Calculated properties

compound, space group, system, functional, remark, result, experiment
Li3N, Pm-3m, "ε = +2% along [001], all other strain components zero", DFT-HSE06, -, calculated direct band gap 2.470 eV, -
AlGaIn2P3Sb, Cm, -1% isotropic strain within the (001) plane, DFT-HSE06, -, calculated direct band gap 0.890 eV; strain energy 1.667 meV atom⁻¹; mean in-plane stress (negative in compression) -1.079 GPa, -
Ca2SrCl6, P-62m, -, DFT-HSE06, -, calculated direct band gap 6.132 eV, -
Ga6SbAs5, Cm, -, DFT-HSE06, -, calculated direct band gap 0.935 eV, -
MgCs2I4, I4/mmm, -, DFT-PBEsol, -, calculated direct band gap 2.926 eV, -
MgSiO3 post-perovskite, Cmcm, +1% uniaxial strain along [010], DFT-HSE06, -, calculated direct band gap 6.946 eV, "unstrained MgSiO3 (enstatite, Pbca): band gap = 8.8 eV (300 K, normal-incidence specular reflectance)"
InSe, C2/m, [001] axis strained uniaxially by -1.5%, Hartree-Fock, -, calculated direct band gap 7.603 eV, "unstrained InSe (rhombohedral, R3m): smallest direct gap = 1.35 eV"
Bi2BaSe4, R-3m, -, LDA (VWN), -, calculated direct band gap 0.459 eV, -
Bi4CdZnSr4, Cm, +3.6% isotropic strain within the (001) plane, DFT-HSE06, -, calculated direct band gap 0.361 eV, -
β-Si3N4, -, +0.5% isotropic strain within the (0001) plane, TPSSh, -, calculated direct band gap 5.570 eV, unstrained Si3N4 (Fd-3m): band gap = 5.05 eV
TiSi2C3, P3m1, -, GW (G₀W₀@PBE), -, calculated direct band gap 1.862 eV, -
SnAlSbTe4, R3m, at the lattice parameters of ScSnSbTe4, optPBE-vdW, doubtful: the gap is so narrow that the bands may be crossed or inverted, calculated direct band gap 0.528 eV, -
LaAgCdSb2, P3m1, -, DD-r²SCANH, -, calculated direct band gap 1.068 eV, -
Al2PBi, Pmc21, -, r²SCAN+SOC, -, calculated direct band gap 0.511 eV, -
K4TlF5, I4, -, HISS, -, calculated direct band gap 6.181 eV, -
Mg2GeO4, Fd-3m, "(001) plane strained biaxially by +2%, remaining dimensions unchanged", DFT-r2SCAN, -, calculated direct band gap 3.822 eV, "Mg2GeO4 (spinel, Fd-3m): optical gap = 5.1 eV (film, spectroscopic ellipsometry)"
NaAgO, Cmme, -, DD-RSH-CAM, -, calculated direct band gap 2.994 eV, -
ordered In0.25Al0.75As, I-42m, -, DFT-HSE06, -, calculated direct band gap 2.173 eV, -
Zn3Cd2S2Se3, Imm2, -, DFT-r2SCAN, -, calculated direct band gap 1.484 eV, -
TlCdCsF4, I4mm, at the lattice parameters of CsMgTlF4, GW (G₀W₀@PBEsol), -, calculated direct band gap 6.109 eV, -
ZrHfGe2O8, I-4m2, "(100) plane strained biaxially by +3%, remaining dimensions unchanged", DFT-HSE06, -, calculated direct band gap 5.748 eV, -
Cu2MgSiS2Se2, Fmm2, -, DFT-r2SCAN, -, calculated direct band gap 1.681 eV, -
CaSiF6, Fm-3m, -, r²SCAN+rVV10+SOC, -, calculated direct band gap 8.202 eV, -
BeGa2SiN4, I-42m, -, DFT-HSE06, -, calculated direct band gap 4.863 eV; hole effective mass (harmonic mean over directions) 0.553 m0, -
ordered CdS0.8Se0.2, Cm, [010] axis strained uniaxially by +4.5%, mBJ, -, calculated direct band gap 2.315 eV, -
PbCaSe2, R-3m, -, GLLB-SC, -, calculated direct band gap 2.598 eV, -
AgPN2, I-42d, -, HSE12s, -, calculated direct band gap 4.417 eV, -
ordered In0.8Al0.2Sb, I-4m2, -, LC-ωPBE, -, calculated direct band gap 4.713 eV, -
NaO, P42/mnm, -, mTASK, -, calculated direct band gap 5.395 eV, -
GaBr2I, C2/m, -, GLLB-SC, -, calculated direct band gap 4.812 eV, -
Al4In3P4As3, R3m, -, DFT-HSE06, -, calculated direct band gap 1.708 eV, -
RhAgTl2H6, P-3m1, -, HISS, -, calculated direct band gap 2.719 eV; hole effective mass (harmonic mean over directions) 1.010 m0, -